- zinc-blende indium phosphide, +1.2% uniaxial strain along [110]: GFN1-xTB (tight binding) V/N 26.8 Å^3/atom; vs expt.: unstrained InP (F-43m): volume 25.03 Å³/atom (diffraction)
- CrB-type calcium monosilicide (Cmcm), at 4 GPa: DFT (PBEsol) V/N 21.6 Å^3/atom; vs expt.: CaSi (Cmcm) at ambient pressure: volume 24.22 Å³/atom (diffraction)
- Cs3Bi (Fm-3m): PET-MAD-S 1.6+D3(BJ) (machine-learned potential) V/N 48.8 Å^3/atom
- beta-cristobalite silica (I-42d), +2% uniaxial strain along [001]: GW (G0W0@PBE) calculated bandgap energy 8.88 eV; vs expt.: unstrained SiO2 (phase not stated): band gap 9.0 eV (300 K)
- zinc-blende GaP (F-43m), -0.5% biaxial strain in the (001) plane: DFT (r2SCAN) conduction-band effective mass 0.31 m_e; vs expt.: unstrained GaP (F-43m): electron mass 0.35 m_e (298 K)
- D022 tantalum trialuminide: DFT (PBEsol) DOS near EF (about ±0.2 eV) 0.157 states/eV per atom, average Fermi velocity 3.499 10⁵ m/s, Voigt–Reuss–Hill shear modulus 109.7 GPa, E_Hill 260.5 GPa, elastic stiffness coefficient c11 259.9 GPa, elastic stiffness coefficient c12 102.6 GPa
- alpha-tin (Fd-3m): GFN1-xTB (tight binding) V/N 34.4 Å^3/atom; vs expt.: volume 34.19 Å³/atom (diffraction)
- In2AlAs2Sb (I-4m2): DFT (PBEsol) bulk elastic modulus 55 GPa
- yttrium phosphide (YP) (Fm-3m): AM05 V/N 22.1 Å^3/atom; vs expt.: volume 22.69 Å³/atom (diffraction)
- Ru3Pt (P-6m2): DFT (r2SCAN) e-ph resistivity at 300 K (I ∥ ab) 9.448 μΩ-cm, phonon-limited resistivity along the c axis at 300 K 17.53 μΩ-cm, dimensionless electron–phonon coupling λel-ph 0.423, conduction-electron mean free path at 300 K 6.358 nm
- CaC2-type barium peroxide, -1.2% biaxial strain in the (001) plane: DFT (r2SCAN) lowest zone-center optical phonon frequency (negative if imaginary) 174.4 cm⁻¹
- rutile SnO2 (P42/mnm), +0.75% biaxial strain in the (001) plane: DFT (PBEsol) (remark: without LO-TO splitting) maximum zone-center phonon frequency (no LO-TO splitting) 721 cm⁻¹; vs expt.: unstrained SnO2 (rutile, P42/mnm): highest zone-centre phonon 782 cm⁻¹ (single crystal, B2g, Raman active)
- KBa (Pm-3m): optB88-vdW DOS near EF (about ±0.4 eV) 1.302 states/eV per atom, alloy formation energy referenced to the Im-3m phases of potassium and barium 99.38 meV atom⁻¹
- half-Heusler YNiSb, +2.4% biaxial strain in the (001) plane: LDA+SOC (remark: doubtful: the gap is so narrow that the bands may be crossed or inverted) calculated bandgap energy 0.13 eV
- Na2BrF (P4/mmm): DFT (r2SCAN) (remark: doubtful: it includes the strain energy of another functional's geometry) mixing energy relative to NaF and NaBr in the Fm-3m structure 228.2 meV atom⁻¹
- α-calcium fluoride, -1% biaxial strain in the (001) plane: DFT (PBE) calculated minimum direct energy gap 7.398 eV; vs expt.: unstrained CaF2 (Fm-3m): smallest direct gap 12.1 eV (far-UV reflectance)
- NaScS2 (R-3m): DFT (PBEsol) Voigt–Reuss–Hill shear modulus 36.55 GPa, E_Hill 90.08 GPa, elastic stiffness coefficient c11 122.2 GPa, elastic stiffness coefficient c12 31.87 GPa, elastic stiffness coefficient c13 29.42 GPa, elastic stiffness coefficient c33 86.12 GPa
- rock-salt TiN (Fm-3m), +0.5% biaxial strain in the (110) plane: DFT (PBE) DOS near EF (about ±0.2 eV) 0.436 states/eV per atom, average Fermi velocity 6.836 10⁵ m/s, isotropically averaged Drude plasma energy 7.556 eV, orientation-averaged ρλ product 6.150 10⁻¹⁶ Ω m², strain energy per atom 0.733 meV atom⁻¹, mean in-plane stress (negative in compression) 2.830 GPa; vs expt.: unstrained TiN (Fm-3m): plasma energy 7 eV
- CdHgTe2 (P3m1): RPBE calculated bandgap energy 0.18 eV
- B2 ScPt (Pm-3m): MACE-MPA-0 (machine-learned potential) V/N 17.9 Å^3/atom; vs expt.: volume 17.45 Å³/atom (diffraction)
- copper tantalum telluride (Cu3TaTe4) (P-43m): DFT-LDA heat of formation -0.23 eV/atom
- B1 strontium telluride, +0.8% biaxial strain in the (001) plane: DFT (PBEsol) lowest zone-center optical phonon frequency (negative if imaginary) 112.8 cm⁻¹, lattice thermal conductivity at 300 K, averaged over x, y and z 8.393 W m-1 K-1, lattice thermal conductivity perpendicular to the c axis at 300 K 8.038 W m-1 K-1, c-axis κ_lat at 300 K 9.105 W m-1 K-1, isotropic average of the lattice thermal conductivity tensor at 300 K in the absence of isotopic disorder 8.656 W m-1 K-1
- C54 titanium disilicide (Fddd), +2% biaxial strain in the (001) plane: MACE-MPA-0 (machine-learned potential) V/N 14.5 Å^3/atom; vs expt.: unstrained TiSi2 (Fddd): volume 14.14 Å³/atom (diffraction)
- Ti4C3N (Pm-3m): DFT-LDA DOS near EF (about ±0.4 eV) 0.224 states/eV per atom, Voigt–Reuss–Hill shear modulus 217.2 GPa, E_Hill 522.8 GPa, frequency of the highest optical mode at Γ in the computed cell 617.6 cm⁻¹, mixing energy relative to TiC and TiN in the Fm-3m structure -32.73 meV atom⁻¹, Poisson's ratio from the Hill-averaged bulk and shear moduli 0.204
- InAl2P2As (I-4m2): PET-OMat-S (machine-learned potential) lowest zone-center optical phonon frequency (negative if imaginary) 79.02 cm⁻¹, lattice thermal conductivity at 300 K, averaged over x, y and z 27.14 W m-1 K-1, lattice thermal conductivity perpendicular to the c axis at 300 K 31.67 W m-1 K-1, isotropic average of the lattice thermal conductivity tensor at 300 K in the absence of isotopic disorder 27.22 W m-1 K-1
- Ti (P6/mmm), at 3 GPa: PET-OMAD-S (machine-learned potential) bulk elastic modulus 122 GPa; vs expt.: Ti (P6/mmm) at ambient pressure: bulk modulus 111 GPa (polycrystal, resonant ultrasound)
- rock-salt calcium oxide (Fm-3m), at 8 GPa: DFT-LDA conduction-band effective mass 0.51 m_e; vs expt.: CaO (phase not stated) at ambient pressure: electron mass 0.68 m_e (700 to 800 K, polaron, Hall mobility)
- CaSr2Bi2 (P-3m1): DFT (PBEsol) V/N 37.5 Å^3/atom
- Hf2MoNbN4 (I-4m2): DFT (PBE) DOS near EF (about ±0.2 eV) 0.549 states/eV per atom
- AlB3N4 (P-4m2): PBEsol on HSE06 bands + spin-orbit coupling hole mobility perpendicular to the c axis at 300 K 56.38 cm² V⁻¹ s⁻¹, c-axis hole mobility at 300 K 44.76 cm² V⁻¹ s⁻¹, average hole mobility in the strained plane at 300 K 50.57 cm² V⁻¹ s⁻¹, hole mobility μ⊥ at 300 K (perpendicular to the strain plane) 56.38 cm² V⁻¹ s⁻¹
- palladium (Pd) (Fm-3m): DFT (PBEsol) longitudinal acoustic velocity (polycrystalline average) 4.776 km/s, shear sound speed (polycrystalline) 2.075 km/s, Debye temperature (elastic) 285.4 K; vs expt.: longitudinal speed of sound 4540 m/s, or 4.54 km/s (fcc, 293 K), transverse speed of sound 1.958 km/s (298 K, quasi-isotropic), Debye temperature 275 K
- GaScInN3 (I4mm): PW91 conduction-band effective mass 0.12 m_e